Calculated properties

According to DFT-PBEsol, Hf2CP (space group R-3m, no. 166) has an ab-plane electron-phonon resistivity at 300 K of 15.02 micro-ohm cm, a phonon-limited resistivity along the c axis at 300 K of 37.92 micro-ohm cm, a total EPC strength λ of 0.441 and an electron mean free path at 300 K of 7.170 nm.

At the DFT-r2SCAN level, TaW2CN2 (space group P-6m2) shows an ab-plane electron-phonon resistivity at 300 K of 17.67 micro-ohm cm, a phonon-limited resistivity along the c axis at 300 K of 16.79 micro-ohm cm, a total EPC strength λ of 0.383 and an electron mean free path at 300 K of 7.972 nm.

According to DFT-PBEsol, Ta2Co (space group I4/mcm) has an ab-plane electron-phonon resistivity at 300 K of 39.51 micro-ohm cm, a phonon-limited resistivity along the c axis at 300 K of 39.55 micro-ohm cm, a total EPC strength λ of 0.452 and an electron mean free path at 300 K of 3.488 nm.

At the DFT-PBEsol level, Ti2CGe MAX phase (space group P63/mmc, no. 194) (P = 6 GPa) shows an ab-plane electron-phonon resistivity at 300 K of 13.19 micro-ohm cm, a phonon-limited resistivity along the c axis at 300 K of 14.96 micro-ohm cm, a total EPC strength λ of 0.276 and an electron mean free path at 300 K of 10.19 nm. In the lab, Ti2CGe (211 MAX phase, P63/mmc) at ambient pressure shows a resistivity of 30 μΩ cm (300 K).

According to DFT-r2SCAN, hcp zinc (P = 10 GPa) has an ab-plane electron-phonon resistivity at 300 K of 5.981 micro-ohm cm, a phonon-limited resistivity along the c axis at 300 K of 4.697 micro-ohm cm, a total EPC strength λ of 0.286 and an electron mean free path at 300 K of 22.30 nm. In the lab, Zn (P63/mmc) at ambient pressure shows a resistivity of 5.8 μΩ cm (single crystal, in the basal plane, 273 K) and an electron–phonon coupling constant of 0.37 (recommended thermodynamic lambda). In the lab, Zn (hexagonal, P63/mmc) at ambient pressure shows a resistivity of 6.1 μΩ cm (single crystal, along c, 298 K).

At the DFT-PBEsol level, ScHfN2 (space group P4/nmm, no. 129) ((2,2) superlattice) shows an ab-plane electron-phonon resistivity at 300 K of 10.80 micro-ohm cm, a phonon-limited resistivity along the c axis at 300 K of 12.16 micro-ohm cm, a total EPC strength λ of 0.415 and an electron mean free path at 300 K of 10.22 nm.

According to DFT-r2SCAN, AlB2-type ScB2 (space group P6/mmm) has an ab-plane electron-phonon resistivity at 300 K of 8.456 micro-ohm cm, a phonon-limited resistivity along the c axis at 300 K of 9.395 micro-ohm cm, a total EPC strength λ of 0.319 and an electron mean free path at 300 K of 13.47 nm. In the lab, it shows a resistivity of 55 μΩ cm and a resistivity of 55 μΩ cm (293 K, approximate, read from a figure).

At the DFT-PBEsol level, CaPd2P2 (space group I4/mmm) shows an ab-plane electron-phonon resistivity at 300 K of 27.38 micro-ohm cm, a phonon-limited resistivity along the c axis at 300 K of 10.68 micro-ohm cm, a total EPC strength λ of 0.422 and an electron mean free path at 300 K of 7.845 nm. In experiments on it, the electron–phonon coupling constant is 0.46 (single crystal, by McMillan's formula).

At the DFT-PBEsol level, AlB2-type titanium diboride (space group P6/mmm, no. 191) (remark: doubtful) shows an ab-plane electron-phonon resistivity at 300 K of 5.999 micro-ohm cm and a phonon-limited resistivity along the c axis at 300 K of 7.565 micro-ohm cm. Experimentally, it has a resistivity of 6.4 μΩ cm (single crystal, 298 K) and a resistivity of 6.5 μΩ cm (single crystal, along c, 293 K).

At the DFT-PBEsol level, hcp hafnium shows an ab-plane electron-phonon resistivity at 300 K of 30.61 micro-ohm cm, a phonon-limited resistivity along the c axis at 300 K of 27.96 micro-ohm cm, a total EPC strength λ of 0.412 and an electron mean free path at 300 K of 5.076 nm. Measurements on Hf (P63/mmc) find a resistivity of 32 μΩ cm (hexagonal, single crystal, in the basal plane, 273 K), a resistivity of 32.7 μΩ cm (hexagonal, single crystal, along c, 273 K) and an electron–phonon coupling constant of 0.34 (empirical, from tunnelling, Tc and specific heat).

At the DFT-r2SCAN level, rutile iridium oxide shows an ab-plane electron-phonon resistivity at 300 K of 7.436 micro-ohm cm, a phonon-limited resistivity along the c axis at 300 K of 12.46 micro-ohm cm, a total EPC strength λ of 0.168 and an electron mean free path at 300 K of 15.40 nm. Experimentally, it has a resistivity of 28 μΩ cm (rutile, single crystal, in the basal plane, 300 K, resistivity) and a resistivity of 49 μΩ cm (rutile, single crystal, along c, 300 K, resistivity).

According to DFT-PBEsol, NiAs-type SnIr (space group P63/mmc, no. 194) ((0001) plane strained biaxially by +1.6%) has an ab-plane electron-phonon resistivity at 300 K of 8.345 micro-ohm cm, a phonon-limited resistivity along the c axis at 300 K of 17.27 micro-ohm cm, a total EPC strength λ of 0.314 and an electron mean free path at 300 K of 11.49 nm.

According to DFT-PBEsol, Mo2Ta (space group I4/mmm, no. 139) has an ab-plane electron-phonon resistivity at 300 K of 3.687 micro-ohm cm, a phonon-limited resistivity along the c axis at 300 K of 4.369 micro-ohm cm, a total EPC strength λ of 0.192 and an electron mean free path at 300 K of 23.75 nm.

According to DFT-r2SCAN, fluorite-type nickel disilicide (uniaxial strain ε = -1.5% along [001]) has an ab-plane electron-phonon resistivity at 300 K of 11.27 micro-ohm cm, a phonon-limited resistivity along the c axis at 300 K of 12.12 micro-ohm cm, a total EPC strength λ of 0.269 and an electron mean free path at 300 K of 14.14 nm. Experimentally, unstrained NiSi2 (Fm-3m) has a resistivity of 50 μΩ cm and a resistivity of 50 μΩ cm (295 K).

At the DFT-PBEsol level, TiTa2C3 (space group I4/mmm, no. 139) shows an ab-plane electron-phonon resistivity at 300 K of 14.74 micro-ohm cm, a phonon-limited resistivity along the c axis at 300 K of 14.13 micro-ohm cm, a total EPC strength λ of 0.546 and an electron mean free path at 300 K of 6.100 nm.

At the DFT-r2SCAN level, rock-salt zirconium carbide (biaxially strained by +2.25% in the (001) plane, cell otherwise fixed) shows an ab-plane electron-phonon resistivity at 300 K of 23.66 micro-ohm cm, a phonon-limited resistivity along the c axis at 300 K of 21.70 micro-ohm cm, a total EPC strength λ of 0.234 and an electron mean free path at 300 K of 16.46 nm. As measured, unstrained ZrC (Fm-3m) has a resistivity of 42 μΩ cm (298 K). As measured, unstrained ZrC (cubic (A1), Fm-3m) has a resistivity of 42 μΩ cm.

According to DFT-PBEsol, AlB2-type lutetium diboride has an ab-plane electron-phonon resistivity at 300 K of 9.160 micro-ohm cm, a phonon-limited resistivity along the c axis at 300 K of 10.34 micro-ohm cm, a total EPC strength λ of 0.355 and an electron mean free path at 300 K of 11.77 nm.

At the DFT-r2SCAN level, HfTaN2 (space group P-6m2) shows an ab-plane electron-phonon resistivity at 300 K of 41.57 micro-ohm cm, a phonon-limited resistivity along the c axis at 300 K of 18.09 micro-ohm cm, a total EPC strength λ of 0.553 and an electron mean free path at 300 K of 5.258 nm.

According to DFT-PBEsol, PdTe2 (space group P-3m1) has an ab-plane electron-phonon resistivity at 300 K of 16.76 micro-ohm cm, a phonon-limited resistivity along the c axis at 300 K of 20.56 micro-ohm cm, a total EPC strength λ of 0.534 and an electron mean free path at 300 K of 8.124 nm. Experiment gives it a resistivity of 24 μΩ cm (hexagonal layered P-3m1, single crystal, in the basal plane, 300 K, four-probe electrical resistivity), a resistivity of 60 μΩ cm (CdI2 type, ceramic, 300 K, electrical resistivity) and an electron–phonon coupling constant of 0.59 (polycrystal, by McMillan's formula, McMillan formula with mu* = 0.13).

According to DFT-PBEsol, B2 MgLa (space group Pm-3m) (-1% uniaxial strain along [001]) has an ab-plane electron-phonon resistivity at 300 K of 40.89 micro-ohm cm, a phonon-limited resistivity along the c axis at 300 K of 41.33 micro-ohm cm, a total EPC strength λ of 0.516 and an electron mean free path at 300 K of 3.761 nm.

At the DFT-PBEsol level, fluorite-type Ga2Au ((001) plane strained biaxially by +1.5%) shows an ab-plane electron-phonon resistivity at 300 K of 9.469 micro-ohm cm, a phonon-limited resistivity along the c axis at 300 K of 10.37 micro-ohm cm, a total EPC strength λ of 0.525 and an electron mean free path at 300 K of 11.18 nm. In the lab, unstrained Ga2Au (Fm-3m) shows a resistivity of 12.9 μΩ cm (293 K, quoted from Jan and Pearson). In the lab, unstrained Ga2Au (fluorite, Fm-3m) shows an electron–phonon coupling constant of 0.442 (single crystal, by McMillan's formula, from measured Tc, assuming mu* = 0.1).

At the DFT-r2SCAN level, B2 ZnY (space group Pm-3m, no. 221) ((001) plane strained biaxially by -1%) shows an ab-plane electron-phonon resistivity at 300 K of 44.55 micro-ohm cm, a phonon-limited resistivity along the c axis at 300 K of 37.46 micro-ohm cm, a total EPC strength λ of 0.582 and an electron mean free path at 300 K of 2.978 nm. When unstrained ZnY (β' (ordered beta-brass type), Pm-3m) is measured, the resistivity is 30 μΩ cm (single crystal, 298 K, approximate value).

According to DFT-PBEsol, MoTiC2 (space group P-3m1) has an ab-plane electron-phonon resistivity at 300 K of 58.23 micro-ohm cm, a phonon-limited resistivity along the c axis at 300 K of 60.33 micro-ohm cm, a total EPC strength λ of 0.797 and an electron mean free path at 300 K of 2.353 nm.

At the DFT-r2SCAN level, fcc copper ((001) plane strained biaxially by -1.6%) shows an ab-plane electron-phonon resistivity at 300 K of 1.670 micro-ohm cm, a phonon-limited resistivity along the c axis at 300 K of 1.661 micro-ohm cm, a total EPC strength λ of 0.123 and an electron mean free path at 300 K of 40.56 nm. As measured, unstrained Cu (Fm-3m) has a resistivity of 1.67 μΩ cm (293 K, bulk), a resistivity of 1.72 μΩ cm (OFHC copper) and an electron–phonon coupling constant of 0.13 (tunnelling).